According to DFT-LDA, Bi1 O4 Ta1 (Cmc2_1, orthorhombic) has a calculated Eg of 2.7 eV. When Bi1 O4 Ta1 (P-1) is measured, the band gap is 3.06 eV (powder, UV-vis diffuse reflectance). According to N12, Ag1 Al1 Cd2 Se4 (I-42m, tetragonal) has a calculated Eg of 0.9 eV. According to HSE, Cu4 Nb1 Pt1 (F-43m, cubic) (+0.8% (110) biaxial strain) has a calculated Eg of 0.0 eV. According to DD-RSH-CAM, Al1 In1 Mg1 Se4 (I-4, tetragonal) (+0.5% (110) biaxial strain) has a calculated Eg of 3.3 eV.